PbMgSeTe (R3m)
functional: PET-OMat-S (machine-learned potential)
Hill-averaged shear modulus GH: 22.83 GPa
Young's modulus (Voigt–Reuss–Hill average): 58.46 GPa
C11: 72.81 GPa
C12: 30.19 GPa
C13: 30.43 GPa
C33: 71.39 GPa

fcc Ir (Fm-3m)
functional: PET-MAD-S 1.6 (machine-learned potential)
Hill-averaged shear modulus GH: 181.9 GPa
Young's modulus (Voigt–Reuss–Hill average): 446.6 GPa
C11: 474.1 GPa
C12: 173.1 GPa
C44: 206.3 GPa
measured: shear modulus 209 GPa (polycrystal, 298 K), Young's modulus 528 GPa (fcc), C11 600 GPa (single crystal, 294 K), C12 252 GPa (0 K), C44 256 GPa (fcc, 298 K)

MnAl3 (Pm-3m)
functional: PET-OMat-S (machine-learned potential)
Hill-averaged shear modulus GH: 60.52 GPa
Young's modulus (Voigt–Reuss–Hill average): 152.4 GPa
C11: 174.2 GPa
C12: 71.32 GPa
C44: 67.45 GPa
Poisson's ratio νH in the Hill approximation: 0.259

Ga2AlPAs2 (P3m1)
functional: MACE-MPA-0 (machine-learned potential)
Hill-averaged shear modulus GH: 38.62 GPa
Young's modulus (Voigt–Reuss–Hill average): 99.26 GPa
C11: 138.5 GPa
C12: 52.29 GPa
C13: 42.55 GPa
C33: 141.1 GPa

TiTaNbCo9 (P4mm)
functional: MACE-MPA-0 (machine-learned potential)
Hill-averaged shear modulus GH: 102.5 GPa
Young's modulus (Voigt–Reuss–Hill average): 265.6 GPa
C11: 307.9 GPa
C12: 172.0 GPa
C13: 174.6 GPa
C33: 289.2 GPa

Ge2Si (C2/m)
functional: GGA-PBE
Hill-averaged shear modulus GH: 51.32 GPa
Young's modulus (Voigt–Reuss–Hill average): 123.3 GPa
Poisson's ratio νH in the Hill approximation: 0.201
Vickers hardness predicted by an empirical model: 7.749 GPa
longitudinal sound velocity vl (polycrystalline): 5.689 km s⁻¹

InGa4AlN6 (P3m1)
functional: GFN1-xTB (tight binding)
Hill-averaged shear modulus GH: 46.50 GPa
Young's modulus (Voigt–Reuss–Hill average): 119.8 GPa
C11: 161.4 GPa
C12: 63.49 GPa
C13: 52.55 GPa
C33: 191.5 GPa

ordered In0.6Ga0.4N (Cm)
functional: GFN1-xTB (tight binding)
Hill-averaged shear modulus GH: 37.99 GPa
Young's modulus (Voigt–Reuss–Hill average): 99.16 GPa
Poisson's ratio νH in the Hill approximation: 0.305
Vickers hardness predicted by an empirical model: 5.737 GPa
longitudinal sound velocity vl (polycrystalline): 4.748 km s⁻¹
transverse elastic wave velocity in the polycrystal: 2.515 km s⁻¹